DFT results

* monoclinic C₅H₆N₄O in #14: r²SCAN+rVV10 volume 8.8 Å³ per atom [experiment: volume 9.28 Å³/atom (100 K, diffraction)]